Simulation summary

A (10-1)-oriented surface of BaCuTe$_{2}$ (space group P2$_{1}$/c) was studied in r2SCAN, where its surface energy equals 0.3 J m-2.
Mn$_{2}$VO$_{5}$ (space group Pnma) (temperature: 300, grain: 50) was studied in Boltzmann equation in r²SCAN+U (remark: without scattering by spins), where its κ$_{l}$,avg (300 K, phonon BTE, r2SCAN+U) equals 2.63 W/mK, its minimum over directions of the lattice thermal conductivity κ$_{l}$ at 300 K from Boltzmann transport using r2SCAN with a Hubbard U correction equals 2.22 W/mK, its ratio of maximum to minimum directional lattice thermal conductivity at 300 K from the Boltzmann transport equation with r2SCAN+U equals 1.45 and its average lattice thermal conductivity at 300 K for a grain size of 50 nm (r2SCAN+U) equals 2.0 W/mK.
NbSbO$_{5}$ (space group C2/c) was studied in HSE06, where its calculated smallest valence-to-conduction band separation at the same k-point equals 4.25 eV.
KDySe$_{4}$ (space group P4/nbm) was studied in the Bethe-Salpeter equation (on r²SCAN's bands), where its S$_{1}$ exciton binding energy (BSE) equals 0.257 eV and its splitting between the lowest singlet and the first non-dark singlet equals 0.000 meV.
CuMgVO$_{4}$ (space group Cmcm) was studied in r²SCAN+U, where its low-frequency dielectric constant equals 11.
Within HSE06 with spin-orbit coupling, Ga$_{2}$AlN$_{3}$ (space group Cmc2$_{1}$) is found to have an E$_{g}$^dir − E$_{g}$ (HSE06+SOC) of 0.00 eV, an overall single-axis fraction of the VBM spin texture (HSE06) of 65 %, a valley splitting energy at the top of the valence band with the HSE06 hybrid functional of 0.000 meV, a Rashba contribution to the spin texture at the conduction band edge (HSE06) of 0.00 % and a proportion of Rashba-type spin texture at the VB edge calculated with HSE06 of 96 %.
Within Boltzmann equation in r²SCAN, with Ga's mass set to 114.8, Zn$_{3}$GaAlO$_{6}$ (space group R3m) (temperature: 300, mass of: Ga, mass: 114.8) is found to have a relative coherence contribution to the lattice thermal conductivity at 300 K (BTE, r2SCAN, one element's mass changed) of 2.40 %, a four-phonon scattering fraction for heat-carrying modes at 300 K from the Boltzmann transport equation with r2SCAN and an altered atomic mass for one element of 6.7 %, a phonon mean free path at 50% cumulative lattice thermal conductivity at 300 K (BTE, r2SCAN, one element's mass changed) of 32.8 nm, an a-axis lattice thermal conductivity κ$_{lat}$ at 300 K with mass substitution on one element (r2SCAN, phonon BTE) of 14.62 W/mK, a b-axis lattice thermal conductivity at 300 K (BTE, r2SCAN) with the atomic mass of one element changed of 14.62 W/mK and a phonon thermal conductivity in the c direction at 300 K from the BTE with r2SCAN force constants and one element assigned a different mass of 8.90 W/mK.
Within r²SCAN+rVV10, stannite-type Cu$_{2}$ZnSiTe$_{4}$ is found to have a lowest Γ-point optical vibrational wavenumber of 55 cm-1, a highest zone-centre phonon wavenumber with the longitudinal-optical (LO) correction of 358 cm-1 and an inverse effective dielectric constant (1/ε$_{∞}$ − 1/ε_0) of 0.0110.
A (110)-oriented surface of CdZn$_{3}$Te$_{4}$ (space group I-42m) was studied in r2SCAN, where its surface energy equals 0.3 J m-2.
LiNb$_{2}$O$_{5}$ (space group P1) was studied in r2SCAN, where its density equals 4.89 g/cm³, its formation energy ΔE$_{cp}$ relative to the most competing phases equals 59 meV/atom and its cohesive energy of the solid equals 6.32 eV/atom.
α-ZnP$_{2}$O$_{6}$ was studied in r²SCANh, where its ε$_{∞}$ equals 2.70, its lowest Γ-point optical vibrational wavenumber equals 101 cm-1 and its highest zone-centre phonon wavenumber with the longitudinal-optical (LO) correction equals 1360 cm-1.
Sr$_{3}$Rh(CN)$_{3}$ (space group P6$_{3}$/m) was studied in r2SCAN, where its B$_{0}$ equals 62 GPa.
C-type Lu$_{2}$Si$_{2}$O$_{7}$ was studied in G₀W₀@r²SCAN (with r²SCAN's spin-orbit coupling added), where its calculated lowest direct energy gap at the G0W0 level including spin–orbit interaction equals 7.50 eV and its calculated G₀W₀+SOC gap difference E$_{g}$(direct) − E$_{g}$(fundamental) equals 0.00 eV.
SrPd$_{3}$Ga$_{2}$ (space group P6/mmm) was studied in r2SCAN, where its volume per atom equals 18 A^3/atom.
Within r2SCAN, ScAsO3 (space group R3m) is found to have a hydrostatic charge constant (d$_{h}$) of 4.29 pC/N, a minimum principal strain per unit electric field along the polar axis of 1.3 pC/N, a highest piezoelectric charge constant in shear of 27.6 pC/N and a maximum thickness-shear electromechanical coupling coefficient k² of 15.7 %.
Within r2SCAN, the (11-20) surface of rhombohedral BiFeO3 (space group R3c) is found to have a surface energy of 1.1 J m-2.
Al$_{2}$SeS (space group P3m1) was studied in r²SCAN with independent particles and HSE06's gap, where its polarization-dependent absorption edge shift equals 0.59 eV, its electronic contribution to the relative permittivity at the independent-particle level equals 8.38, its theoretical maximum solar cell efficiency for a film 500 nm thick equals 28.2 % and its optical absorption coefficient α at 589 nm equals 25.19 per μm.
ν-DyBO$_{3}$ (space group P-1) was studied in r²SCAN0 (remark: 4f levels left out), where its calculated VBM–CBM gap equals 8.5 eV.
Within r2SCAN, a (112)-oriented surface of TiFe$_{2}$B$_{4}$ (space group Immm) is found to have a surface energy of 2.3 J m-2.
Within r2SCAN, Pb$_{2}$TeO$_{5}$ (space group C2/c) is found to have a r2SCAN Boltzmann-transport lattice thermal conductivity κ$_{l}$ along the best-conducting direction at 300 K of 1.93 W/mK.
Within r²SCAN+U, wolframite-type MnMoO$_{4}$ (space group P2/c) is found to have a calculated Kane parameter E$_{p}$ for the transition across the lowest direct bandgap of 0.13 eV, a calculated absorption onset relative to the band gap of 0.16 eV, a birefringence at 589 nm of 1.010 and a refractive index at 589 nm of 3.55. In experiments on MnMoO4 (C2/m), the refractive index is 2.11 (mean index, strongly birefringent).
PrSi (space group Pnma) was studied in r2SCAN, where its B$_{0}$ equals 79 GPa.
Within r2SCAN, Zr$_{4}$Co$_{2}$N (space group Fd-3m) is found to have a r.m.s. velocity on the Fermi surface of 1.22 10⁵ m/s, an ω$_{p}$ (E ∥ a) of 1.04 eV, an unscreened plasma frequency along b of 1.04 eV and an ω$_{p}$,c of 1.04 eV.
Within HSE06 with spin-orbit coupling, Hg$_{2}$CdZnS$_{4}$ (space group I-42m) is found to have a HSE06 direct–fundamental gap difference including SOC of 0.00 eV and an E$_{g}$(HSE06) − E$_{g}$(HSE06+SOC) of 0.01 eV.
A (201)-oriented surface of Bi$_{5}$S$_{7}$ (space group C2/m) was studied in r²SCAN+rVV10, where its electron work function equals 4.0 eV.
K$_{2}$MgGeTe$_{4}$ (space group I-42m) was studied in HSE06, where its formation enthalpy equals -0.8 eV/atom.
Within PBEsol, KAg$_{3}$In$_{2}$ (space group Cmcm) is found to have a ρ$_{ph}$(300 K) along the most conductive axis of 21.66 uOhm cm, a maximum-to-minimum directional resistivity ratio of 7.63, a Ziman resistivity ρ$_{e}$-ph at T = 77 K of 9.31 uOhm cm, a phonon-limited temperature coefficient of resistivity α (300 K) of 0.340 % per K, an electron mean free time in the Drude model at 300 K of 10.8 fs and a Drude plasma frequency ω$_{p}$ from PBEsol of 3.34 eV.
Within r2SCAN, a (11-26)-oriented surface of Mg$_{4}$CdTe$_{5}$ (space group R3m) (remark: perhaps lowered by a distortion) is found to have a surface energy of 0.5 J m-2.
Within r²SCAN+U, Sr$_{2}$NiTeO$_{6}$ (space group I4/m) is found to have a calculated VBM–CBM gap of 3.0 eV. Experimentally, Sr2NiTeO6 (C2/m) has a band gap of 3.71 eV (powder, 298 K, diffuse reflectance).
Within r2SCAN, Y2Ge3 (space group Immm) is found to have a volume per atom of 22 A^3/atom.
Within r²SCAN+rVV10, LaAu$_{3}$Ga$_{4}$ (space group P4/mmm) is found to have a B$_{0}$ of 103 GPa.
A (110)-oriented surface of In$_{4}$SnSe$_{8}$ (space group P-4) was studied in r²SCAN+rVV10, where its surface energy equals 0.6 J m-2.